Bi8Te9 (R-3m), +2.25% uniaxial strain along [11-20] by PET-MAD-S 1.6+D3(BJ) (machine-learned potential) => volume 35 A^3/atom [experiment: unstrained Bi8Te9 (R-3m): volume = 34.02 Å³/atom (diffraction)]
SrCuZnGe2 (I-4m2), +0.75% biaxial strain in the (001) plane by PBEsol (remark: doubtful) => strain perpendicular to the (001) plane -0.482 %
FeCoSi4 (R-3m) by PET-OMat-S (machine-learned potential) => volume 13 A^3/atom
SrZrO3 (P4/mbm) by PBEsol => formation energy -3.4 eV atom⁻¹ [experiment: SrZrO3 (Pnma): formation enthalpy = -1767.3 kJ/mol (298 K)]
In2Sb2Se3Te3 (Imm2), -2% uniaxial strain along [001] by PBEsol => energy difference ΔE with respect to the unstrained lattice 1.313 meV atom⁻¹, applied uniaxial stress (σ > 0 for tension) -0.793 GPa
MgZnO2 (Pmc21) by WC => calculated energy gap 2.0 eV [experiment: Mg0.5Zn0.5O (alloy): band gap = 4.5 eV (film)]
TiO2 (P3221), +0.8% biaxial strain in the (0001) plane by PBEsol (remark: doubtful: it includes the strain energy of another functional's geometry) => energy difference ΔE with respect to the unstrained lattice 1.503 meV atom⁻¹
TiIn (Pm-3m) by PBEsol (remark: doubtful) => magnetization M 0.2 Bohr magnetons per atom
CSi3 (C2) by PBE => volumetric mass density 2.647 g/cm^3, mean nearest-neighbour distance 1.933 Å, cell length a 6.758 Å, b-axis lattice constant 5.694 Å, cell parameter along the c axis 6.863 Å, angle between the a and c axes of the conventional cell 113.8 deg
Re2Al (I4/mmm) by PBEsol => volume 14 A^3/atom
CsCl-type NiSi by LDA => density of states within about 0.2 eV of the Fermi energy 0.267 states/eV per atom, mean magnitude of the group velocity on the Fermi surface 7.119 10⁵ m/s
MnCo7 (P4/mmm) by PBEsol => formation energy 0.1 eV atom⁻¹
fcc Mo by PBEsol => volume 16 A^3/atom [experiment: Mo (Im-3m): volume = 15.59 Å³/atom (diffraction)]
Ba2TiTaO6 (P4/mmm), -2% biaxial strain in the (001) plane by PBE+rVV10L => volume 13 A^3/atom
Al3B5N8 (Pmm2) by LDA => formation energy -1.3 eV atom⁻¹
GeSi5N8 (I-4) by HSE06@PBE => calculated E_g^dir 5.510 eV